First-principles data

tetragonal SrMgBeN2 [No. 107] by r2SCAN → electron effective mass 0.22 m_e
B1 zinc(II) sulfide by r2SCAN-L → density of states within about 0.2 eV of the Fermi level 0.129 states/eV per atom
CdSiBr6 [R-3] by r2SCAN → lattice constant a 6.527 Å, lattice constant c 17.75 Å, density 4.717 g/cm³, mean distance to the nearest neighbour 2.471 Å
V3CrB2 [Fmm2] by PBEsol → volume 9.9 Å³/atom
tetragonal SrMnGe [No. 129], +2% uniaxial strain parallel to [001] by OFR2 → calculated band gap 0.00 eV
LiAg3O2 [Amm2] by HSE06 → calculated band gap 0.45 eV
NbAl [Fd-3m], on the lattice of WAl by SevenNet-0 (machine-learned potential) (remark: without LO-TO splitting) → highest zone-center phonon 296 cm-1
monoclinic SnGe [No. 12] by LDA → volume 27.1 Å³/atom
orthorhombic ScAuOSe [No. 67] by r2SCAN → hole mass (harmonic mean over directions) 0.258 m_e
NiCu2Pt [P4/mmm] by r2SCAN → elastic Debye temperature 324.8 K
CdSc2O4 [P-42m] by HSE06 → volume 16.5 Å³/atom
orthorhombic Mg3Y6Cu2Ni [No. 65] by PBEsol → formation energy -0.18 eV/atom
orthorhombic Ca2Zn2Al [No. 71] by SCAN+rVV10 → density of states within about 0.2 eV of the Fermi level 0.432 states/eV per atom
BaFeRhP2 [I-4m2], -0.5% uniaxial strain along [001] by EV93 → density of states within about 0.2 eV of the Fermi level 0.371 states/eV per atom
rhombohedral COSe [No. 160] by DSH → calculated smallest direct gap 7.589 eV
monoclinic Cs2Pb2Br3Cl3 [No. 8] by LDA (remark: doubtful: it relaxed to a cell whose proportions differ from the given one's by over 8%) → volume 32.5 Å³/atom
Ta2ZnGa3 [R-3m] by HSE06 → density of states within about 0.2 eV of the Fermi level 0.164 states/eV per atom
trigonal AlPbO3 [No. 162], -1% uniaxial strain parallel to [11-20] by HSE06 → volume 14.6 Å³/atom
cinnabar-type HgSe [P3221], +3% biaxial strain in the (11-20) plane by MACE-MPA-0+D3(BJ) (machine-learned potential) → energy relative to the unstrained cell 8.448 meV/atom, mean in-plane stress, positive in tension 1.641 GPa
monoclinic Cr5W [No. 12] by PBEsol → volume 12.0 Å³/atom
tetragonal Ba2SeH2 [No. 139], (100) in-plane biaxial strain of +0.5% by PET-OMat-S+D3(BJ) (machine-learned potential) → lowest optical phonon at the zone centre (negative if imaginary) 67.80 cm⁻¹
orthorhombic silicon carbide [No. 44], at 5 GPa by PET-MAD-S 1.6 (machine-learned potential) (remark: without LO-TO splitting) → highest zone-center phonon 920 cm-1 [experiment: SiC (3-layer polytype, F-43m) at ambient pressure: highest zone-centre phonon = 795 cm⁻¹ (Raman)]
cubic Tl2MoCl6 [No. 225] by HSE06 → largest spin moment on one atom 1.794 μB
rhombohedral CsBaF3 [No. 161], with the lattice vectors of FrBaF3 by PBE0+SOC → lowest optical phonon at the zone centre (negative if imaginary) 44.13 cm⁻¹
InGaO3 II, -2.25% uniaxial strain parallel to [11-20] by r2SCAN → energy relative to the unstrained cell 3.679 meV/atom, uniaxial stress, positive in tension -4.599 GPa
tetragonal KRb3Sr4Bi4 [No. 107], (001) in-plane biaxial strain of +1.2% by HSE06 → strain normal to the (001) plane -1.101 %
AgLu2AsSe2 [I-4m2] by PBEsol → elastic constant C13 48.44 GPa, elastic constant C33 50.62 GPa, elastic constant C44 6.54 GPa, Poisson's ratio (Hill average) 0.441, longitudinal speed of sound in a polycrystal 3.032 km/s, transverse speed of sound in a polycrystal 0.986 km/s
cubic FePdNi4 [No. 216] by mBEEF → volume 11.7 Å³/atom
rhombohedral Rb2SnTeO6 [No. 146] by PBEsol → bulk modulus 62 GPa
TbGeBi [Cmcm] by HSE06 → calculated band gap 0.00 eV
rhombohedral Cd2SSe [No. 160], (0001) in-plane biaxial strain of -3% by r2SCAN → volume 26.2 Å³/atom
CaNa2SiSTe3 [Cm] by AM05 → formation energy -0.88 eV/atom